Fe3MnNi12 (P4/mmm) by PBEsol → volume 10.7 Å³ per atom
Pb2 S1 Te1 (R3m), +1% (0001) biaxial strain, out-of-plane dimension fixed by PBEsol (remark: doubtful) → mean electron effective mass 0.13 electron masses
Br2 Cl2 Mg1 Rb2 (I4/mmm) by r²SCAN → theoretical band gap 5.10 eV
Ca1 Ir3 Rh1 Sr1 (R3̄m) by PBEsol → formation energy -0.31 eV per atom
niobium oxide dibromide (NbOBr₂) (C2) by HSE06+D3 → lattice constant a 14.35 Å, lattice constant b 3.873 Å, lattice constant c 6.988 Å, density 4.763 g/cm³, mean distance to the nearest neighbour 2.205 Å, β of the conventional cell 105.2 °
K1 S2 Yb1 (P6₃/mmc) by PBEsol → volume 24.1 Å³ per atom [lab value: K1 S2 Yb1 (R-3m): volume = 24.70 Å³/atom (301 K, diffraction)]
21R-SiC (R3m), at 4 GPa by r²SCAN → mean electron effective mass 0.48 electron masses [lab value: SiC (α, wurtzite, P63mc) at ambient pressure: electron mass = 0.6 m_e]
Cd5CrNi2O8 (P4/mmm), on the lattice of Mg5CrNi2O8 by PBEsol → density of states within about 0.4 eV of the Fermi level 0.296 states/eV per atom, spin polarisation near the Fermi level -13.41 %, largest spin moment on one atom 2.649 μB